At the HSE06+D3 level, MgH2SO4F2 (space group P21/m) shows a volume of 12 Å³/atom.
At the r2SCAN+rVV10 level, KNi2AlO6 (space group R-3) shows a volume of 13 Å³/atom.
According to DFT-r2SCAN, Rb2MnVO4 (space group I-4) has a volume of 17 Å³/atom.
According to r2SCAN+U, KNiFeF6 (space group P4_2/mmc) has a volume of 14 Å³/atom.
At the DFT-PBE level, PrB3 (space group P2/m) (no spin) shows a volume of 13 Å³/atom.
At the r2SCAN+rVV10 level, AgHgBr3 (space group Cc) shows a volume of 30 Å³/atom.
At the DFT-r2SCAN level, KNi2O4 (space group R-3m) shows a volume of 12 Å³/atom.
According to DFT-r2SCAN, Sc3Ni4Ge4 (space group Immm) has a volume of 15 Å³/atom.
At the r2SCAN+rVV10 level, CsVCl2F (space group C2/m) shows a volume of 24 Å³/atom.
At the DFT-r2SCAN level, BaMn2P2 (space group I4/mmm) shows a volume of 21 Å³/atom. When it is measured, the volume is 21.29 Å³/atom (diffraction).
According to DFT-r2SCAN, NaRuO2 (space group C2/m) has a volume of 11 Å³/atom. Measurements on NaRuO2 (R-3m) find a volume of 10.84 Å³/atom (diffraction).
At the DFT-PBEsol level, Ti6TlBi (space group Pm-3) shows a volume of 18 Å³/atom.
At the r2SCAN+rVV10 level, Tc3Ge3As4 (space group Im-3m) shows a volume of 17 Å³/atom.
According to r2SCAN+U, SrNdFeO4 (space group I4mm) has a volume of 13 Å³/atom.
At the r2SCAN+U level, LiMnPd2O6 (space group C2/m) shows a volume of 11 Å³/atom.
At the DFT-r2SCAN level, Cr3ZnSb3Te (space group P3m1) shows a volume of 23 Å³/atom.